Computed values

* tetragonal BaLa3As3S [P4/mmm]: DFT (r2SCAN) calculated band gap Eg 0.26 eV
* monoclinic CaMnGeO5 [C2/c]: hybrid DFT (HSE06) calculated band gap Eg 3.10 eV
* orthorhombic SrMn2Ge [Pmmn]: DFT (r2SCAN) calculated band gap Eg 0.00 eV
* hexagonal La3NiBSe7 [P6_3]: hybrid DFT (HSE06) calculated band gap Eg 2.07 eV
* monoclinic LaBiO4 [C2/c]: hybrid DFT (HSE06) calculated band gap Eg 2.45 eV
* Be3Sb2P4 [P1]: r2SCAN+rVV10 calculated band gap Eg 0.00 eV
* orthorhombic Ba3Sc2P4 [Pnna]: DFT (r2SCAN) calculated band gap Eg 1.28 eV
* tetragonal Ti2SnO6 [P4_2/mnm]: r2SCAN+U+rVV10 calculated band gap Eg 2.26 eV
* orthorhombic LiSi2N3 [Cmc2_1]: GW (G0W0 from r2SCAN) calculated band gap Eg 7.44 eV [lab value: band gap = 6.4 eV (powder)]
* CaLa2As2Te [P3m1]: G0W0 with spin-orbit coupling calculated band gap Eg 0.70 eV
* orthorhombic TiMoCo2Ge2 [Pmn2_1]: hybrid DFT (HSE06) calculated band gap Eg 0.00 eV
* tetragonal Li2MgHfO4 [I-4m2]: hybrid DFT (HSE06) calculated band gap Eg 5.25 eV
* monoclinic MgB2C6 [P2_1/c]: hybrid DFT (HSE06) calculated band gap Eg 0.49 eV
* monoclinic CuCoAuSe3 [Pm]: r2SCAN+rVV10 calculated band gap Eg 0.00 eV
* Cu3(PO4)2 [P-1]: hybrid DFT (HSE06) calculated band gap Eg 3.75 eV
* tetragonal V2OTe2 [I4/mmm]: r2SCAN+rVV10 calculated band gap Eg 0.00 eV